Computed values

* SrMgSn3 (space group I-4m2, no. 119): SevenNet-0 (machine-learned potential) modulus of rigidity (Hill average) 4.20 GPa, E_VRH 12.02 GPa, elastic constant C11 40.77 GPa, elastic constant C12 24.10 GPa, elastic constant C13 27.35 GPa, elastic constant C33 28.92 GPa
* MgSe (space group R3m, no. 160), +3% uniaxial strain parallel to [1-100]: HISS theoretical VBM–CBM gap 3.97 eV; vs experimental value: unstrained MgSe (zinc blende, F-43m): band gap 4.05 eV (300 K)
* NaBaTeF (space group P4/nmm, no. 129): r2SCAN+D3(BJ)-ATM (remark: doubtful) electron band mass 0.97 mₑ
* 1T-TaS2 (space group P-3m1, no. 164): TM mean density of states in a window of roughly ±0.2 eV centred on E_F 0.517 states/eV per atom, avg. Fermi velocity v_F 5.156 10⁵ m/s
* In2AlP2As (space group P3m1), -4.5% biaxial strain in the (0001) plane: PET-MAD-S 1.6 (machine-learned potential) strain energy 47.22 meV/atom, average in-plane normal stress (+ tensile, − compressive) -7.267 GPa
* scheelite-type ScVO4 (space group I41/a, no. 88): DFT-PBEsol theoretical VBM–CBM gap 2.40 eV; vs experimental value: ScVO4 (I41/amd): optical gap 3.49 eV (77 K, lowest band of the luminescence excitation spectrum)
* Ta2SiGe (space group Amm2, no. 38): DFT-r2SCAN (remark: doubtful) avg. Fermi velocity v_F 5.270 10⁵ m/s
* Ba2Ag3Ga (space group Pmm2, no. 25): DFT (LDA) (remark: doubtful: it includes the strain energy of another functional's geometry) enthalpy of formation -0.25 eV per atom
* Ba6Se3TeS2 (space group C2/m, no. 12): DFT-HSE06 highest Γ-point phonon frequency of the simulation cell 180.7 cm-1, ΔH_mix relative to Ba2SeTe (P4/mmm) and Ba2SeS (P4/mmm) 2.362 meV/atom
* NiPt3Al8 (space group Pm-3m, no. 221): BEEF-vdW speed of sound (longitudinal, polycrystalline) 4.991 km s⁻¹, polycrystalline shear wave velocity 2.384 km s⁻¹, Debye temperature from elastic wave velocities 310.1 K
* SrLaPS (space group R3m, no. 160): SevenNet-0 (machine-learned potential) (remark: without LO-TO splitting) highest phonon wavenumber at q = 0 (without LO–TO splitting) 245 cm-1
* Cd5SSeTe3 (space group R3m, no. 160), cell parameters taken from Hg5SSeTe3: PET-MAD-S 1.6 (machine-learned potential) lowest zone-centre optic mode frequency (negative when imaginary) 19.93 cm-1
* KCaP (space group P4/nmm): DFT-PBEsol bulk modulus B 34 GPa
* Be2CdZn2S5 (space group R3m, no. 160), pressure: 8 GPa: DFT-r2SCAN ε_s 7.9
* Al2O3 (space group R3m, no. 160), +2.4% (10-10) biaxial strain: LDA (VWN) theoretical lowest direct band-gap energy E_dir 4.030 eV; vs experimental value: unstrained Al2O3 (α (corundum), R-3c): band gap 9.0 eV (approximate value)
* Cs2SrMg2S4 (space group C2/m, no. 12): DFT-r2SCAN (remark: without LO-TO splitting) highest phonon wavenumber at q = 0 (without LO–TO splitting) 391 cm-1